Calculated properties

B3LYP run on half-Heusler GdPdBi finished: length of lattice vector a = 6.829 Å; vs experimental value: a = 6.68 Å (single crystal, XRD on crystal facets)
DFT (PBEsol) run on InF3 [R-3c] finished: length of lattice vector a = 5.398 Å, c = 14.495 Å; vs experimental value: a = 5.419, c = 14.43 Å (VF3 type)
rVV10 run on BaSO4 [Pnma, No. 62] finished: length of lattice vector a = 8.924 Å, lattice constant b = 5.473 Å, c = 7.190 Å; vs experimental value: a = 8.872, b = 5.452, c = 7.149 Å (powder XRD at ambient conditions, on the paper's own axes)
B3LYP run on FeB-type HfSi [Pnma, No. 62] finished: length of lattice vector a = 6.967 Å, lattice constant b = 3.805 Å, c = 5.267 Å; vs experimental value: a = 6.889, b = 3.772, c = 5.223 Å (diffraction, on the paper's own axes)
DFT-LDA run on AgBiP2Se6 [R-3, No. 148] finished: length of lattice vector a = 6.545 Å, c = 38.542 Å; vs experimental value: a = 6.652, c = 39.615 Å (single crystal, 298 K, single-crystal X-ray diffraction)
HSE06+D3 run on SiI4 [Pa-3, No. 205] finished: length of lattice vector a = 11.635 Å; vs experimental value: a = 12.01 Å (cubic)
optB86b-vdW run on TbB4 [P4/mbm, No. 127] finished: length of lattice vector a = 7.103 Å, c = 4.020 Å; vs experimental value: a = 7.118, c = 4.029 Å (tetragonal)
r2SCAN meta-GGA run on antifluorite Na2O finished: length of lattice vector a = 5.498 Å; vs experimental value: a = 5.55 Å (295 K)
rev-vdW-DF2 run on Li2SiO3 [Cmc21] finished: length of lattice vector a = 9.400 Å, lattice constant b = 5.389 Å, c = 4.696 Å; vs experimental value: a = 9.394, b = 5.404, c = 4.649 Å (298 K, diffraction, on the paper's own axes)
r2SCAN+rVV10 run on layered LiCoO2 [R-3m, No. 166] finished: length of lattice vector a = 2.802 Å, c = 13.874 Å; vs experimental value: a = 2.817, c = 14.058 Å (HT, alpha-NaFeO2 type)
HSE06 hybrid DFT run on PbCu2O2 [C2/c] finished: length of lattice vector a = 8.256 Å, lattice constant b = 8.478 Å, c = 5.981 Å, ∠(a, c) = 132.08 °; vs experimental value: a = 8.223, b = 8.289, c = 6.015 Å (diffraction, on the paper's own axes)
revPBE+D3 run on ZnS2 [Pa-3] finished: length of lattice vector a = 5.873 Å; vs experimental value: a = 5.954 Å (pyrite, synthesized under high pressure)
vdW-DF-cx run on BaCrO4 [Pnma] finished: length of lattice vector a = 9.050 Å, lattice constant b = 5.496 Å, c = 7.285 Å; vs experimental value: a = 9.117, b = 5.526, c = 7.335 Å (powder X-ray diffraction at ambient conditions, on the paper's own axes)
vdW-DF2 run on 1T-ZrS2 [P-3m1] finished: length of lattice vector a = 3.778 Å, c = 6.051 Å; vs experimental value: a = 3.67, c = 5.84 Å (CdI2 type)
HSEsol run on LiSrAl3N4 [P-1, No. 2] finished: length of lattice vector a = 5.796 Å, lattice constant b = 7.418 Å, c = 9.847 Å, interaxial angle alpha = 83.61 °, ∠(a, c) = 76.82 °, γ = 79.58 °
DFT (PBE) run on spinel CdFe2O4 [Fd-3m] finished: length of lattice vector a = 8.779 Å; vs experimental value: a = 8.68 Å (spinel structure)
HSE06 hybrid DFT run on C15 YAl2 finished: length of lattice vector a = 7.871 Å; vs experimental value: a = 7.86 Å (MgCu2 type (C15))
HSE06 hybrid DFT run on zircon DyVO4 finished: length of lattice vector a = 7.127 Å, c = 6.253 Å; vs experimental value: a = 7.12, c = 6.29 Å (powder XRD)
optB88-vdW run on xenotime TbPO4 finished: length of lattice vector a = 6.943 Å, c = 6.089 Å; vs experimental value: a = 6.932, c = 6.061 Å (xenotime, single crystal, single-crystal X-ray diffraction)
r2SCAN+rVV10 run on Ba3MgNb2O9 [P-3m1] finished: length of lattice vector a = 5.765 Å, c = 7.076 Å; vs experimental value: a = 5.776, c = 7.089 Å (perovskite, ceramic)
r2SCAN meta-GGA run on KIn(TeO3)2 [Pnma] finished: length of lattice vector a = 13.392 Å, lattice constant b = 5.844 Å, c = 8.327 Å; vs experimental value: a = 13.304, b = 5.834, c = 8.251 Å (298 K, diffraction, on the paper's own axes)
DFT (PBEsol) run on Ti2Ag [I4/mmm, No. 139] finished: length of lattice vector a = 2.896 Å, c = 11.865 Å; vs experimental value: a = 2.95 Å (MoSi2 type (C11b))
r2SCAN+D3 run on rock-salt CsH finished: length of lattice vector a = 6.321 Å; vs experimental value: a = 6.39 Å (rock salt)
vdW-DF3-opt2 run on CsCl-type TlCl finished: length of lattice vector a = 3.808 Å; vs experimental value: a = 3.843 Å (CsCl type (B2))
HSE06 hybrid DFT run on CaTaO2N [Pmc21, No. 26] finished: length of lattice vector a = 7.783 Å, lattice constant b = 5.561 Å, c = 5.666 Å
r2SCAN0 run on α-Ag3VO4 finished: length of lattice vector a = 10.366 Å, lattice constant b = 4.964 Å, c = 10.238 Å, ∠(a, c) = 116.78 °; vs experimental value: a = 10.176, b = 4.978, c = 10.214 Å (single crystal, 100 K, single-crystal X-ray diffraction, on the paper's own axes)
MS2 run on calcium ferrite-type SrIn2O4 finished: length of lattice vector a = 9.833 Å, lattice constant b = 3.279 Å, c = 11.527 Å; vs experimental value: a = 9.809, b = 3.265, c = 11.449 Å (diffraction, on the paper's own axes)
RPBE run on X2-Y2SiO5 finished: length of lattice vector a = 14.589 Å, lattice constant b = 6.886 Å, c = 10.660 Å, ∠(a, c) = 121.95 °; vs experimental value: a = 14.406, b = 6.728, c = 10.421 Å (diffraction, on the paper's own axes)
PBE+D3 run on Na2In2GeSe6 [Cc] finished: length of lattice vector a = 12.758 Å, lattice constant b = 8.004 Å, c = 12.794 Å, ∠(a, c) = 109.30 °
r2SCAN0 run on Gd4GaSbS9 [Aea2, No. 41] finished: length of lattice vector a = 13.580 Å, lattice constant b = 13.991 Å, c = 14.225 Å; vs experimental value: a = 13.573, b = 13.896, c = 14.098 Å (293 K, diffraction, on the paper's own axes)
r2SCAN+D4 run on Mo2C [Pbcn, No. 60] finished: length of lattice vector a = 4.711 Å, lattice constant b = 6.039 Å, c = 5.200 Å; vs experimental value: a = 4.731 Å (powder XRD, on the paper's own axes)
BLYP run on stannite Cu2ZnGeSe4 finished: length of lattice vector a = 5.780 Å, c = 11.568 Å; vs experimental value: a = 5.606 Å (reported as stannite, Cu/Zn disorder likely, X-ray diffraction)